intermetallic Mg2HfZn3 (P4/mmm) was studied in mBEEF, where its DOS within ~0.2 eV of E_F equals 0.367 states/eV per atom. Within r2SCAN, Pb2Zn3S2Te3 (R3m) is found to have a calculated bandgap energy of 0.58 eV. Within r2SCAN, Nb4Rh4SbAs3 (P-43m) is found to have a volume per atom of 18.2 A^3/atom. Within rev-vdW-DF2, lead magnesium tin telluride (Pb3MgSnTe5) (R3m) is found to have a harmonic average of the effective mass of holes over crystal directions of 0.118 m_0. Within G0W0+BSE, Cs2AlH5 (P4/mmm) is found to have an E_b^exc of the direct-exciton ground state of 0.896 eV, an energy of the first bright exciton of 4.284 eV and a refractive index at 589 nm including excitonic effects of 1.815. Within HSE06, Zr4CN (Cmmm) is found to have a bulk modulus B_0 of 182 GPa. Ta2MoCB2 (Pm) was studied in r2SCAN, where its volume per atom equals 11.6 A^3/atom. RbPCl6 (C2/m) was studied in AM05, where its formation energy per atom equals -0.92 eV/atom. Within PBEsol, Sc4ZrO4 (I4/m) is found to have a DOS within ~0.2 eV of E_F of 0.452 states/eV per atom, a Voigt–Reuss–Hill shear modulus of 93.25 GPa, a polycrystalline Young's modulus (Hill) of 237.2 GPa, an elastic stiffness coefficient c11 of 307.9 GPa, an elastic stiffness coefficient c12 of 91.31 GPa and an elastic stiffness coefficient c13 of 112.8 GPa. Within HSE06, Cu2La2Sb2N (I4/mmm) is found to have a DOS within ~0.2 eV of E_F of 0.414 states/eV per atom. rubidium iridium selenide (RbIrSe2) (R-3m) was studied in r2SCAN+rVV10, where its formation energy per atom equals -0.75 eV/atom. Sc2NS (P6_3/mmc) was studied in r2SCAN-L, where its DOS within ~0.2 eV of E_F equals 0.414 states/eV per atom. InAl5As3Bi3 (P3m1) was studied in SevenNet-l3i5 (machine-learned potential), where its volume per atom equals 29.6 A^3/atom. yttrium molybdenum silicide (YMoSi) (P4/nmm) was studied in r2SCAN, where its net magnetic moment μ equals 0.14 μ_B/atom. Within r2SCAN, ScInSe2 (P63/mmc) (+2% biaxial strain in the (0001) plane) is found to have a softest optical mode frequency at q = 0 (negative if unstable) of 34.80 1/cm. intermetallic Ba2MgCu (R3m) was studied in PBEsol, where its room-temperature resistivity equals 49.4 micro-ohm cm. Within PET-OMAD-S (machine-learned potential), gallium orthoarsenate (F-43m) is found to have a longitudinal sound speed in the polycrystalline material of 6.875 km/s, a transverse sound velocity v_t of the polycrystalline aggregate of 2.706 km/s and an elastic-constant Debye temperature T_D of 326.5 K. Within LDA, copper titanium telluride (Cu4TiTe4) (I-42m) ([110] axis strained uniaxially by -0.75%) is found to have a volume per atom of 22.6 A^3/atom. Within LDA, rock-salt hafnium mononitride (Fm-3m) (sheared by +5.4% between the [001] and [110] axes) is found to have a softest optical mode frequency at q = 0 (negative if unstable) of 520.5 1/cm. α-platinum(IV) oxide (P6_3mc) (biaxially strained by -1% in the (0001) plane) was studied in HSE06+D3(BJ), where its calculated bandgap energy equals 3.16 eV. When PtO2 (P-3m1) is measured, the band gap is 1.3 eV (film, optical). Within HSE06, intermetallic NbMoNiAl (F-43m) is found to have a softest optical mode frequency at q = 0 (negative if unstable) of 193.5 1/cm. Within PET-OMat-S+D3(BJ) (machine-learned potential), rhombohedral tungsten disulphide (+1% uniaxial deformation along [11-20], cell otherwise fixed) is found to have a strain energy of 1.190 meV atom⁻¹ and an axial stress under uniaxial loading (tensile positive) of 2.184 GPa. intermetallic VCo (Pm-3m) was studied in RPA@PBEsol (remark: doubtful: it includes the strain energy of another functional's geometry), where its formation energy per atom equals -0.10 eV/atom. Within B3PW91, sodium scandium indium bromide (Na2ScInBr6) (R3) is found to have a calculated bandgap energy of 3.70 eV.